Simulation summary

Within GGA-PBEsol, V2CrTi (P4/mmm) is found to have a volume per atom of 13.2 Å^3/atom.
Within TPSS, SrLaInO4 (I4mm) is found to have a volume per atom of 15.5 Å^3/atom.
Within r2SCAN+D3(BJ), C5N4 (R3c) (under 1 GPa pressure) is found to have a volume per atom of 12.9 Å^3/atom.
W2MoSe6 (P-6m2) (under 0.5 GPa pressure) was studied in HSE06+D3, where its volume per atom equals 20.5 Å^3/atom.
ScRu2Sb2 (I4/mmm) was studied in GGA-PBEsol, where its volume per atom equals 20.0 Å^3/atom.
AlBSb2 (R3m) was studied in DFT-LDA, where its volume per atom equals 22.8 Å^3/atom.
HfTa2C (Cmmm) (Cmmm ordered phase, 67% dissimilar pairs) was studied in SevenNet-l3i5 (machine-learned potential), where its volume per atom equals 16.4 Å^3/atom.
ordered Zr1.5Ti0.5VGe2 (Amm2) was studied in HSE, where its volume per atom equals 16.9 Å^3/atom.
Within r2SCAN+D3(BJ), Sn4GeS4Se6 (P3m1) is found to have a volume per atom of 24.2 Å^3/atom.
WO2 (R3m) was studied in rev-vdW-DF2, where its volume per atom equals 11.6 Å^3/atom. Experiment gives WO2 (P21/c) a volume of 11.09 Å³/atom (diffraction).
Within DFT-LDA, Sn2SeTe (Cm) is found to have a volume per atom of 27.4 Å^3/atom.
Within mBEEF, TaCr3S8 (R-3m) (spins parallel) is found to have a volume per atom of 19.5 Å^3/atom.